{"compound": "HfZrO4", "space_group": "Pc", "system": "(010) surface, 10.5 Å film", "method": "HSE06 hybrid DFT", "remark": "doubtful: the cells may differ in a second way, such as a distortion that only some of them made, so their differences needn't come from the stated change", "computed Eg [eV]": 5.51}
{"compound": "zinc blende SiC", "experiment": "band gap = 2.2 eV (3C, bulk)", "method": "WC", "computed Eg [eV]": 1.26}
{"compound": "monoclinic In2AlP2As", "space_group": "No. 8", "method": "SCAN", "computed Eg^dir [eV]": 1.274}
{"compound": "monoclinic InGaAl4N6", "space_group": "No. 8", "system": "neutral H at an interstitial site (H(i)), simulation box of 36 atoms", "method": "revTPSS", "remark": "doubtful: the k-mesh, or the interpolation on it, may be too coarse", "total spin moment per cell [μ_B]": 0.926}
{"compound": "orthorhombic Pb2ZrTiO6", "space_group": "No. 25", "experiment": "PbZr0.5Ti0.5O3 (alloy, P4mm): refractive index = 2.54 (film, ellipsometry at 633 nm); PbZr0.5Ti0.5O3 (perovskite, P4mm): electronic permittivity = 5.64 (film, spectroscopic ellipsometry)", "method": "DFT (PBE)", "direction-averaged optical dielectric constant": 6.145, "static refractive index n(0) averaged over directions": 2.479}
{"compound": "orthorhombic TaWSi4(010)", "space_group": "No. 65", "system": "4.0 Å slab", "method": "DFT (PBE)", "E_vac − EF [eV]": 4.39}
{"compound": "Ge7Si", "space_group": "R3", "method": "DFT-LDA", "a-axis lattice constant [Å]": 9.667, "c [Å]": 5.937}
{"compound": "cubic ordered Al0.25Ga0.75Sb", "space_group": "No. 215", "method": "LAK", "mean atomic volume [Å^3/atom]": 30.7}
{"compound": "anatase-type ZrO2(001)", "system": "10.7 Å slab", "experiment": "bulk ZrO2 (monoclinic, P21/c): smallest direct gap = 5.3 eV (electron energy loss spectroscopy)", "method": "HSE06@PBE", "computed Eg^dir [eV]": 5.306}
{"compound": "orthorhombic IrPtSi2", "space_group": "No. 31", "method": "PET-OMat-S (machine-learned potential)", "bulk elastic modulus [GPa]": 202}
{"compound": "Heusler NbRu2Al(110)", "system": "4.3 Å slab", "method": "r2SCAN meta-GGA", "remark": "doubtful: it includes the strain energy of another functional's geometry", "surface energy [J m⁻²]": 2.62}
{"compound": "orthorhombic Zn5S3SeTe(010)", "space_group": "No. 44", "system": "7.9 Å slab", "method": "HSEsol", "electron affinity (EA) [eV]": 3.35}
{"compound": "MgO", "system": "(110) film, t ≈ 7 Å, outermost Mg atoms replaced with Ni", "method": "DFT (PBE)", "total magnetic moment per atom [μ_B/atom]": 0.40}
{"compound": "monoclinic AlGa3P2As2", "space_group": "No. 6", "method": "DFT (PBEsol)", "ρ [g/cm3]": 4.341, "mean NN distance [Å]": 2.380, "a-axis lattice constant [Å]": 5.549, "b-axis length [Å]": 3.929, "c [Å]": 7.858, "conventional-cell β [degrees]": 90.03}
{"compound": "trigonal ordered In0.5Ga0.5Bi(11-20)", "space_group": "No. 156", "system": "4.7 Å slab", "method": "DFT (PBE)", "surface energy [J m⁻²]": 0.20}
{"compound": "cubic ordered CdTe0.75S0.25", "space_group": "No. 215", "method": "Stillinger-Weber (force field)", "Hill shear modulus [GPa]": 23.25, "VRH-averaged elastic modulus E [GPa]": 59.78, "excess enthalpy over a mechanical mixture of F-43m CdTe and F-43m CdS [meV/atom]": 23.63, "ν_VRH": 0.286, "longitudinal wave velocity of the polycrystalline aggregate [km s⁻¹]": 3.689, "isotropic aggregate VS [km s⁻¹]": 2.021}
{"compound": "tetragonal LiCoAs(001)", "space_group": "No. 129", "system": "12.1 Å slab", "method": "DFT (PBEsol)", "surface energy [J m⁻²]": 0.44}
{"compound": "rock salt ZrC(001)", "space_group": "No. 225", "system": "9.3 Å slab", "experiment": "ZrC (Fm-3m): mean surface energy = 0.9 J/m²", "method": "r2SCAN meta-GGA", "surface energy [J m⁻²]": 1.73}
{"compound": "tetragonal CoNi2Si6(100)", "space_group": "No. 139", "system": "3.8 Å slab", "method": "DFT (PBE)", "surface energy [J m⁻²]": 1.42}
{"compound": "Al2AsBi", "space_group": "R3m", "system": "(11-20) surface, 8.5 Å film", "method": "r2SCAN meta-GGA", "remark": "doubtful: it includes the strain energy of another functional's geometry", "surface energy [J m⁻²]": 0.50}
{"compound": "Sb2SeTe2", "space_group": "R3m", "system": "sheet, 1 layer", "experiment": "bulk Sb2SeTe2 (alloy, R-3m): band gap = 0.24 eV (300 K, infrared transmission)", "method": "DFT-LDA", "computed Eg^dir [eV]": 0.866}
{"compound": "orthorhombic Sb2Te3", "space_group": "No. 62", "system": "sheet, 2-layer", "method": "PBE+D3(BJ)", "cleavage energy Ecl [J m⁻²]": 0.55}
{"compound": "rhombohedral Li2Pd3SN8", "space_group": "No. 166", "method": "PET-MAD-S 1.6 (machine-learned potential)", "formation energy per atom [eV per atom]": 0.86}
{"compound": "orthorhombic Mg5ZnO6", "space_group": "No. 38", "system": "In atom occupying a Mg lattice site (In(Mg)) (site 3 of 5), site fraction 1/20", "method": "DFT (PBEsol)", "a-axis lattice constant [Å]": 4.257, "b-axis length [Å]": 3.520, "c [Å]": 18.21, "average distance from the dopant site to its 5 nearest neighbors [Å]": 2.148, "change in average atomic volume [%]": 2.290}
{"compound": "monoclinic TiPtSi2", "space_group": "No. 6", "system": "neutral Pt monovacancy (V(Pt)) (next to 2 Pt, 6 Si and 2 Ti), 32-atom cell, μi = μi(pure element)", "method": "DFT (PBE)", "remark": "doubtful: it includes the strain energy of another functional's geometry", "formation enthalpy [eV]": 2.89}
{"compound": "CdCl2-type NiI2", "space_group": "No. 166", "system": "sheet, 1 monolayer", "method": "DFT-LDA", "remark": "not the ground state", "electron affinity (EA) [eV]": 5.11}
{"compound": "YNbO4", "space_group": "P2/c", "system": "(001) surface, 7.9 Å film", "method": "DFT (PBEsol)", "surface energy [J m⁻²]": 0.99}
{"compound": "trigonal ordered In0.5Ga0.5As", "space_group": "No. 156", "method": "DFT (PBE)", "formation energy per atom [eV per atom]": -0.26}
{"compound": "orthorhombic HfVO4", "space_group": "No. 26", "method": "DFT (PBEsol)", "mean atomic volume [Å^3/atom]": 17.4}
{"compound": "tetragonal GeSe2(110)", "space_group": "No. 122", "system": "12.8 Å slab", "method": "DFT (PBE)", "ionization energy [eV]": 6.12}
{"compound": "orthorhombic Al2GaAs3", "space_group": "No. 36", "method": "DFT (PBE)", "remark": "doubtful", "electron effective mass [m₀]": 0.11}
{"compound": "orthorhombic TiNbSi2(010)", "space_group": "No. 65", "system": "4.5 Å slab", "method": "WC", "remark": "doubtful: it includes the strain energy of another functional's geometry", "surface energy [J m⁻²]": 1.42}